{"formula": "orthorhombic Mg2CdZn2O5", "sg": "No. 44", "xc": "DD-r2SCANH", "theoretical energy gap [eV]": 3.66}
{"formula": "cubic Be3ZnSe4", "sg": "No. 215", "case": "at 8 GPa", "xc": "TASK", "theoretical energy gap [eV]": 3.79}
{"formula": "cubic Rb2NaInCl6", "sg": "No. 225", "xc": "HSE06", "theoretical energy gap [eV]": 4.61}
{"formula": "TiMnRhGe", "sg": "F-43m", "xc": "SCAN", "theoretical energy gap [eV]": 0.49}
{"formula": "gahnite (ZnAl2O4)", "case": "-1% biaxial strain in the (001) plane", "xc": "HSE06", "theoretical energy gap [eV]": 6.05}
{"formula": "trigonal Ge3SSeTe4", "sg": "No. 156", "case": "on the lattice of Hf3SSeTe4", "xc": "HSE06", "theoretical energy gap [eV]": 0.00}
{"formula": "tetragonal Ga2AlBP4", "sg": "No. 111", "case": "on the lattice of Ga2AlBAs4", "xc": "B3PW91", "theoretical energy gap [eV]": 1.94}
{"formula": "trigonal GaAlAsSb", "sg": "No. 156", "case": "-2.4% biaxial strain in the (0001) plane", "xc": "AM05", "theoretical energy gap [eV]": 0.34}
{"formula": "tetragonal CdMg2SeTe2", "sg": "No. 119", "xc": "HSE06", "theoretical energy gap [eV]": 2.31}
{"formula": "monoclinic SrHfO3", "sg": "No. 12", "xc": "SCAN+rVV10", "theoretical energy gap [eV]": 4.23, "experiment": "SrHfO3 (cubic perovskite, Pm-3m): band gap = 6.1 eV"}
{"formula": "monoclinic AlB2As3", "sg": "No. 8", "xc": "r2SCAN+rVV10", "theoretical energy gap [eV]": 0.55}
{"formula": "cubic MgZn3Te4", "sg": "No. 215", "xc": "DD-RSH-CAM", "theoretical energy gap [eV]": 2.52, "experiment": "MgZn3Te4 (alloy, F-43m): band gap = 2.4 eV (UV-vis-NIR transmittance)"}
{"formula": "rhombohedral Rh4Bi4Se3S", "sg": "No. 146", "case": "+0.8% uniaxial strain along [11-20]", "xc": "optB88-vdW", "theoretical energy gap [eV]": 0.20}
{"formula": "cubic Mg3HgTe4", "sg": "No. 215", "xc": "AM05", "theoretical energy gap [eV]": 1.53}
{"formula": "hexagonal CsAu", "sg": "No. 187", "xc": "LDA", "theoretical energy gap [eV]": 2.05, "experiment": "CsAu (Pm-3m): optical gap = 2.5 eV (strong excitonic absorption threshold, weaker absorption at lower energies, optical absorption)"}
{"formula": "tetragonal CsNaLiTaS4", "sg": "No. 82", "xc": "PBEsol+SOC", "theoretical energy gap [eV]": 2.48}
{"formula": "chalcopyrite AgGaS2", "sg": "I-42d", "case": "+3% biaxial strain in the (110) plane, other dimensions held", "xc": "HSE06", "theoretical energy gap [eV]": 2.07, "experiment": "unstrained AgGaS2 (I-42d): band gap = 2.62 eV (298 K)"}
{"formula": "tetragonal WFe2Ni", "sg": "No. 123", "case": "at 2.5 GPa", "xc": "WC", "theoretical energy gap [eV]": 0.00}
{"formula": "hexagonal BaAuGe", "sg": "No. 187", "xc": "HSE06", "theoretical energy gap [eV]": 0.00}
{"formula": "orthorhombic Na2Pd3O4", "sg": "No. 71", "case": "+2% uniaxial strain along [001], other dimensions held", "xc": "PBEsol", "theoretical energy gap [eV]": 0.35}
{"formula": "half-Heusler CuMgSb", "sg": "No. 216", "xc": "PBEsol", "theoretical energy gap [eV]": 0.00}
{"formula": "orthorhombic Si2GeSn", "sg": "No. 42", "case": "at 2 GPa", "xc": "ωB97X", "theoretical energy gap [eV]": 4.36}
{"formula": "orthorhombic Sc2ZrIn", "sg": "No. 47", "xc": "HSE06", "theoretical energy gap [eV]": 0.00}
{"formula": "rhombohedral Sr2AgP", "sg": "No. 166", "xc": "PBEsol+D3(BJ)", "theoretical energy gap [eV]": 0.39}